Computed values

formula & space group & system & functional & remark & result & expt. \\
\hline
Eu$_{2}$FeP$_{2}$ & Ibam & - & r2SCAN & - & formation energy -1.1 eV per atom & - \\
TiCrH4 & R-3m & - & r2SCAN & - & volume 7 Å³ per atom & - \\
Rb2Os2Mo6O27 & P-1 & - & r²SCAN+U & - & formation energy -1.8 eV per atom & - \\
KPaOF$_{4}$ & P$\bar{1}$ & - & r2SCAN & - & density 4.91 g/cm³; energy above competing phases 31 meV/atom; cohesive energy 5.72 eV/atom & - \\
Pb$_{3}$SnTe$_{4}$ & P4/mmm & - & HSE06 & - & calculated least direct gap 0.71 eV & - \\
LiBPO$_{4}$F & Cc & - & r2SCAN & - & volume 11 Å³ per atom & - \\
C6N4Cl4 & C2/m & - & r²SCAN+D4 & - & magnetic moment 0.0 μB per atom & - \\
LuMg2NbN4 & C2/c & - & r2SCAN & - & magnetic moment 0.0 μB per atom & - \\
Ti$_{3}$Fe$_{2}$Os$_{2}$Si & R$\bar{3}$m & - & r2SCAN & - & volume 13 Å³ per atom & - \\
Mn2Fe2PdZn & P4/nmm & - & r2SCAN & - & largest atomic moment 3.85 μB; magnetisation 0.00 T; size of the spin polarisation at Fermi level 0.0 %; lead of parallel spins over the best other order -63 meV per magnetic atom & - \\
Li$_{4}$CoO$_{4}$ & Cmcm & - & HSE06 & - & volume 10 Å³ per atom & - \\
Li$_{3}$LuO$_{3}$ & Pm$\bar{3}$m & - & r2SCAN & - & magnetic moment 0.0 μB per atom & - \\
KNiCrF$_{6}$ & Imma & - & r²SCAN+U+rVV10 & - & density 3.37 g/cm³; energy above competing phases 30 meV/atom & - \\
Ca2PdBe3 & P63/mmc & - & r2SCAN & - & magnetic moment 0.0 μB per atom & - \\
LiScZrO$_{4}$ & Pca2$_{1}$ & - & r2SCAN & - & formation energy -3.4 eV per atom & - \\
Pr3MnBi5 & P63/mcm & double counting: fixed, kelvin: 600 & PBEsol+DMFT at 600 K with a fixed double counting & 4f levels left out & magnetic ions' share of the states at the poorer edge of the gap by DMFT, taken as 0 if there is no gap or a wide band sets it 0.0 % & - \\
MgIn2S4 & P3m1 & - & r2SCAN & - & volume 24 Å³ per atom & MgIn2S4 (Fd-3m): volume = 21.80 Å³/atom (diffraction) \\
CaPb$_{2}$F$_{6}$ & P$\bar{3}$ & - & r2SCAN & - & magnetic moment 0.0 μB per atom & - \\
Mg$_{2}$PbP$_{2}$ & P$\bar{3}$m1 & - & r²SCAN+rVV10 & - & volume 23 Å³ per atom & - \\
Ru2SeS3 & P21 & - & r²SCAN+rVV10 & - & volume 15 Å³ per atom & - \\
Be2AlB6 & Immm & - & r²SCAN+rVV10 & - & volume 8 Å³ per atom & - \\
NiWO$_{4}$ & P2/c & transition: Néel & r²SCAN+U fit to orders & - & Curie-Weiss temperature by the fit to orders -17 K & Curie-Weiss temperature = -85 K (along b, by magnetic susceptibility, on a single crystal) \\
CsCrF$_{3}$ & P4/mmm & - & r²SCAN+U & - & density 4.98 g/cm³; energy above competing phases 99 meV/atom & - \\
Mn$_{3}$SiO$_{8}$ & Cmmm & - & r2SCAN & - & bulk modulus 267 GPa & - \\
RuSi$_{2}$BP$_{5}$ & P1 & - & PBE & - & density 3.86 g/cm³; energy above competing phases 26 meV/atom; cohesive energy 4.78 eV/atom & - \\
Tl2Cd3Te4 & P42/nnm & - & PBEsol & - & magnetic moment 0.0 μB per atom & - \\
LiLuW$_{2}$O$_{8}$ & C2/c & - & HSE06 & - & volume 12 Å³ per atom & - \\
La(OH)$_{3}$·5H$_{2}$O & P1 & - & r²SCAN+rVV10 & - & magnetic moment 0.0 μB per atom & - \\
Ca$_{4}$OF$_{6}$ & P4$_{2}$/nmc & - & r2SCAN & - & volume 14 Å³ per atom & - \\
Ra$_{2}$YPaO$_{6}$ & C2/m & - & r2SCAN & - & magnetic moment 0.0 μB per atom & - \\
RbNaPtSe$_{2}$ & Cmc2$_{1}$ & - & r²SCAN+rVV10 & - & shear modulus 17 GPa; Young's modulus 44 GPa & - \\
RbCoBr$_{3}$ & P6$_{3}$/mmc & - & r2SCAN & - & density 4.28 g/cm³; energy above competing phases 9 meV/atom; cohesive energy 3.10 eV/atom & - \\